Task: estimate the r2SCAN+rVV10 result for B13C2 [R-3m, No. 166] (-1.5% biaxial strain in the (10-10) plane).
Answer: average DOS within approximately ±0.4 eV of the Fermi level 0.191 states/eV per atom

Task: estimate the DFT (PBEsol) result for hexagonal-diamond Ge (+2.4% biaxial strain in the (0001) plane).
Answer: V/N 24 A^3/atom
When unstrained Ge (Fd-3m) is measured, the volume is 22.63 Å³/atom (298 K, diffraction).

Q: What does HSE06 hybrid DFT give for a freestanding sheet of HfSSe (remark: doubtful)?
A: The ionization potential is 6.4 eV.

Q: What does DFT (PBEsol) give for Zr4C3Si [P63/mmc] (remark: without LO-TO splitting)?
A: The maximum zone-center phonon frequency (no LO-TO splitting) is 633 cm-1.

Task: estimate the DFT (PBEsol) result for a sheet of SnSSe.
Answer: lowest Γ-point phonon frequency excluding acoustic modes (imaginary reported as negative) 133.6 cm-1

Q: What does r2SCAN meta-GGA give for CsCl-type LaHg [Pm-3m, No. 221] (+1.5% biaxial strain in the (001) plane)?
A: The theoretical density is 9.422 g/cm3, the avg. NN distance r_NN is 3.388 Å, the shortest La–neighbor distance in the first coordination shell is 3.388 Å, the first-shell La bond distance (max.) is 3.388 Å and the out-of-plane strain ε_⊥ for the (001) orientation is -2.189 %.

Task: estimate the optB88-vdW result for C40 TaSi2.
Answer: average DOS within approximately ±0.2 eV of the Fermi level 0.333 states/eV per atom

Task: estimate the PBE+D3(BJ) result for Al8Te3Se3S2 [P3m1].
Answer: theoretical density 3.614 g/cm3, avg. NN distance r_NN 2.495 Å, unit-cell edge length a 3.813 Å, unit-cell parameter c 32.83 Å and mean bond length between the Al site and its 4 nearest neighbours 2.519 Å

Task: estimate the r2SCAN meta-GGA result for HfO2 [Pa-3].
Answer: compression modulus 256 GPa
In experiments on HfO2 (PbCl2 type, Pnma), the bulk modulus is 340 GPa.

Q: What does DFT (PBE) give for SnPtTe4 [P2/m, No. 10] (+2.4% uniaxial strain along [010])?
A: The V/N is 30 A^3/atom.

Q: What does B3LYP+D4 give for MgZnO2 [P3m1]?
A: The calculated minimum direct band gap is 4.029 eV.
When MgZnO2 (alloy, P63mc) is measured, the band gap is 4.5 eV (film).

Q: What does PET-OMat-S (machine-learned potential) give for Al2NP [P3m1] (-4.5% biaxial strain in the (0001) plane)?
A: The V/N is 14 A^3/atom.

Q: What does r2SCAN+rVV10 give for TaSe2 [P63/mmc]?
A: The elastic stiffness coefficient c33 is 49.01 GPa, the elastic stiffness coefficient c44 is 8.77 GPa and the Poisson's ratio ν_H in the Hill approximation is 0.267.

Q: What does PW91 give for AgMo3 [Cmmm, No. 65]?
A: The average DOS within approximately ±0.2 eV of the Fermi level is 0.691 states/eV per atom and the mean carrier speed at the Fermi energy is 5.633 10⁵ m/s.

Q: What does DFT (PBE) give for Fe2Pt3Ni3 [Cmmm, No. 65] (at 10 GPa)?
A: The unit-cell edge length a is 7.484 Å, the lattice constant b is 7.509 Å, the unit-cell parameter c is 3.583 Å, the theoretical density is 14.40 g/cm3, the avg. NN distance r_NN is 2.560 Å and the shortest Ni–neighbor distance in the first coordination shell is 2.526 Å.

Task: estimate the DFT (PBE) result for InAlSb2 [Pmn2_1, No. 31] (-1.5% biaxial strain in the (100) plane).
Answer: strain energy 4.009 meV/atom and mean in-plane normal stress in the tension-positive convention -1.298 GPa

Task: estimate the HSEsol result for ZnBi2SnO6 [R3, No. 146].
Answer: calculated bandgap energy 4.2 eV

Task: estimate the PET-OMat-S (machine-learned potential) result for MoP [P-6m2] (remark: without LO-TO splitting).
Answer: maximum zone-center phonon frequency (no LO-TO splitting) 402 cm-1
Experiment gives it a highest zone-centre phonon of 409 cm⁻¹ (single crystal, Raman at room temperature).

Task: estimate the DFT-LDA result for CoAu2AgSn4 [P2/m].
Answer: net magnetic moment μ 0.0 μB/atom

Task: estimate the DFT (PBEsol) result for hexagonal GaN.
Answer: V/N 11 A^3/atom
In experiments on it, the volume is 11.52 Å³/atom (diffraction).

Task: estimate the r2SCAN meta-GGA result for Zr3TiSi4 [Pm, No. 6] (-3% uniaxial strain along [010]).
Answer: average DOS within approximately ±0.2 eV of the Fermi level 0.276 states/eV per atom, strain energy 10.19 meV/atom and σ_uniaxial (tensile > 0) -6.304 GPa

Q: What does HSE06@PBE give for W2Mo2S3Se5 [Pm] (+2.4% biaxial strain in the (001) plane, other dimensions held)?
A: The calculated bandgap energy is 1.1 eV.

Task: estimate the DFT (PBE) result for Hf2ZrTi2N5 [Imm2, No. 44].
Answer: V/N 11 A^3/atom

Q: What does DFT (PBEsol) give for a freestanding sheet of MoSTe (-1% uniaxial strain along a shortest lattice vector) (remark: doubtful)?
A: The ionization potential is 5.8 eV.

Task: estimate the DFT (PBE) result for MnZnS2 [Cm, No. 8] (+1.5% biaxial strain in the (001) plane).
Answer: net magnetic moment μ 0.0 μB/atom

Q: What does DFT (PBEsol) give for BaIn2 [P4/nmm, No. 129] (-4.5% uniaxial strain along [110])?
A: The calculated bandgap energy is 0.0 eV.

Q: What does r2SCAN meta-GGA give for Zn3SSeTe [P3m1, No. 156]?
A: The theoretical density is 6.188 g/cm3, the avg. NN distance r_NN is 2.644 Å, the unit-cell edge length a is 3.779 Å, the unit-cell parameter c is 9.436 Å and the mean bond length between the Zn site and its 6 nearest neighbours is 2.693 Å.

Task: estimate the RPBE result for Al2PAs [R3m].
Answer: hole effective mass (harmonic mean over directions) 0.287 m_0

Task: estimate the DFT (PBEsol) result for Ba2LaNbO6 [C2/m, No. 12] (+2% biaxial strain in the (001) plane, other dimensions held).
Answer: hole effective mass (harmonic mean over directions) 2.012 m_0, strain energy 9.983 meV/atom and mean in-plane normal stress in the tension-positive convention 5.102 GPa

Task: estimate the PET-OMat-S (machine-learned potential) result for CaMnO3 [R-3, No. 148].
Answer: V/N 12 A^3/atom

Q: What does vdW-DF-cx give for Mo6TlTe8 [R-3]?
A: The E_f is -0.2 eV/atom.

Q: What does DFT (PBEsol) give for L12 TiCo3 (remark: doubtful)?
A: The average DOS within approximately ±0.2 eV of the Fermi level is 1.327 states/eV per atom and the spin polarisation near the Fermi level is -41.81 %.